Crystal & Symmetry & Case & Functional & Computed lowest direct bandgap [eV] & lab value \\
\hline
cubic PbHfO3 & - & started as Pm-3m & PW91 & 2.484 & PbHfO3 (perovskite, Pbam): band gap = 3.4 eV (optical measurement) \\
hexagonal InGa2As3 & P63mc & - & r2SCAN+D4 & 0.346 & - \\
2H delafossite CuAlO2 & - & - & PBE0 & 4.677 & - \\
hexagonal Na3P & P63/mmc & on the lattice of Na3As & PBE0 & 1.550 & - \\
rhombohedral BiGaS3 & R3c & at 0.5 GPa & GGA-PBE & 0.983 & - \\
rhombohedral KLiTaNbO6 & R3 & - & revTPSS & 2.642 & - \\
orthorhombic Ga2AlB3N6 & Amm2 & at 6 GPa & r2SCAN+D3(BJ) & 2.691 & - \\
trigonal GaAlN2 & P3m1 & - & HSE & 4.006 & - \\
tetragonal Al5P2As2Sb & I-4m2 & - & SCAN & 1.260 & - \\
HBr phase III & Cmc21 & - & rev-vdW-DF2 & 4.462 & - \\
trigonal W2SeTe3 & P3m1 & -3% uniaxial strain along [1-100] & HSE06@PBE & 1.567 & - \\
AgCl & P63/mmc & - & r²SCAN & 1.780 & AgCl (Fm-3m): smallest direct gap = 5.15 eV \\